First-principles data

Cs5RbI6 (P2/m)
functional: DFT (PBE)
average volume per atom: 50.0 A^3/atom

MgZnAl4O8 (F-43m)
functional: DFT (PBE)
remark: doubtful: it includes the strain energy of another functional's geometry
E_form: -2.81 eV per atom

Sn2Ge2SeTe3, nanosheet
functional: rev-vdW-DF2
calculated E_gap: 0.30 eV

AlScN2 (C2/m)
functional: DFT (PBE)
average volume per atom: 10.1 A^3/atom

Al2NP (P3m1), at 15 GPa
functional: DFT (PBE)
lattice constant a: 3.365 Å
cell length c: 11.19 Å
mass density: 2.996 g/cm³
mean NN distance: 2.000 Å
shortest N–X distance (X in the first shell): 1.849 Å
longest N bond length in the first coordination shell: 1.990 Å

PrY (R-3m)
functional: PET-OMat-S (machine-learned potential)
remark: not the ground state
average volume per atom: 34.1 A^3/atom

GaBNP (P-6m2), -1.2% (0001) biaxial strain
functional: HSE06@PBE
calculated E_gap: 0.60 eV

PtNiGe2 (Pmn2_1)
functional: DFT (PBEsol)
average volume per atom: 14.7 A^3/atom

Li2CoRhO4 (C2/m), -1.5% biaxial strain in the (100) plane
functional: DFT (PBE)
longest Li bond length in the first coordination shell: 2.244 Å
lattice strain perpendicular to the (100) planes: 1.068 %

WC-type TaAs, +1.5% (0001) biaxial strain
functional: DFT (PBE)
average volume per atom: 17.9 A^3/atom

W3MoS7Te, nanosheet, biaxial strain ε_∥ = -1.2%
functional: revTPSS
remark: doubtful
ionisation energy: 5.28 eV

WMo3 (C2/m), -0.5% (010) biaxial strain
functional: DFT (r2SCAN)
lattice constant a: 9.440 Å
cell parameter along the b axis: 4.482 Å
cell length c: 6.289 Å
mass density: 12.49 g/cm³
mean NN distance: 2.722 Å
shortest Mo–X distance (X in the first shell): 2.722 Å

TlInP2 (R3m)
functional: DFT (PBEsol)
remark: without LO-TO splitting
highest phonon wavenumber at q = 0 (without LO–TO splitting): 313 cm⁻¹

MgCdSnGeO6 (R3), -3% biaxial strain in the (0001) plane
functional: DFT (r2SCAN)
hole eff. mass (directional harmonic avg.): 1.698 m_e
strain energy: 26.11 meV/atom
average in-plane stress (tensile positive): -12.81 GPa

ZnHgSSe (Pmm2), +3% (001) biaxial strain
functional: hybrid DFT (HSE06)
calculated lowest direct bandgap: 1.108 eV

MgScS2I (I-4m2)
functional: DFT-LDA
average volume per atom: 25.5 A^3/atom

Hf2Sn2S7Se (Cm)
functional: mBJ
effective mass of electrons: 0.28 m_e

BaCdOSe (Pm)
functional: hybrid DFT (HSE06)
calculated lowest direct bandgap: 1.203 eV

AlB2N2P (P3m1)
functional: MACE-MPA-0 (machine-learned potential)
G_VRH: 86.14 GPa
polycrystalline Young's modulus (Hill): 227.4 GPa
C11: 307.3 GPa
C12: 199.1 GPa
C13: 111.4 GPa
C33: 438.5 GPa

TiMo2CrB4 (Amm2), +1% (100) biaxial strain
functional: DFT (PBEsol)
density of electronic states g(E) within roughly 0.2 eV on either side of the Fermi level: 0.528 states/eV per atom
spin polarization ratio near the Fermi energy: 11.06 %
largest atomic spin magnetic moment: 0.620 Bohr magnetons

ZnO (P42/mnm)
functional: PBEsol+D3(BJ)
average volume per atom: 12.1 A^3/atom
experimental value: ZnO (P63mc): volume = 11.90 Å³/atom (293 K, diffraction)

Sb2AlP3 (P-3m1)
functional: DFT (PBE)
remark: without LO-TO splitting
highest phonon wavenumber at q = 0 (without LO–TO splitting): 264 cm⁻¹

InAl3As3Sb (Ima2)
functional: PBE+D3(BJ)
average volume per atom: 25.7 A^3/atom

Ag5CdSn2 (Pmm2)
functional: DFT (PBE)
density of electronic states g(E) within roughly 0.2 eV on either side of the Fermi level: 0.248 states/eV per atom